Calculated properties

At the MEAM (force field) level, Co6Pd [P-3m1] shows a volume per atom of 12 Å^3/atom.
According to PET-OMat-S (machine-learned potential), TaMoIrAg [Pmm2, #25] has a volume per atom of 16 Å^3/atom.
At the r²SCAN level, rock-salt SrSe [Fm-3m] shows a volume per atom of 31 Å^3/atom. In experiments on it, the volume is 30.23 Å³/atom (diffraction).
According to vdW-DF-C09, SnSe [Cmcm] (-1.5% uniaxial strain along [100]) has a volume per atom of 26 Å^3/atom. When unstrained SnSe (Fm-3m) is measured, the volume is 27.27 Å³/atom (diffraction).
According to GFN1-xTB (tight binding), ordered Si0.5Ge0.5 [P3m1, #156] has a volume per atom of 23 Å^3/atom.
At the GGA-PBEsol level, GeIn2Te4 [R-3m, #166] shows a volume per atom of 28 Å^3/atom.
According to GGA-PBEsol, ordered InTe0.5S0.5 [R-3m, #166] has a volume per atom of 25 Å^3/atom.
According to GGA-PBE, SrPbTi2O6 [P4/mmm, #123] ([001] axis strained uniaxially by -3%) has a volume per atom of 12 Å^3/atom.
At the GFN1-xTB (tight binding) level, ordered Cd0.5Mg0.5Ga2O4 [F-43m, #216] (-1% (001) biaxial strain) shows a volume per atom of 12 Å^3/atom.
At the AM05 level, SrAg2ZrSe4 [Cmm2, #35] shows a volume per atom of 24 Å^3/atom.
At the GFN1-xTB (tight binding) level, Ga2AlP3 [P3m1, #156] ([0001] axis strained uniaxially by -1%) shows a volume per atom of 22 Å^3/atom.
According to PET-MAD-S 1.6 (machine-learned potential), Li6SiWS8 [P-42m] has a volume per atom of 27 Å^3/atom.
According to r²SCAN, Sn2Pb4C3Ge3 [P3m1] has a volume per atom of 24 Å^3/atom.
At the GGA-PBE level, Pb2ZrRuO6 [Pmm2, #25] (remark: doubtful) shows a volume per atom of 14 Å^3/atom.
According to GGA-PBEsol, MgZn4CdSe6 [C2, #5] has a volume per atom of 24 Å^3/atom.
According to GGA-PBEsol, TaVSe5 [I4mm, #107] (at 4 GPa) has a volume per atom of 33 Å^3/atom.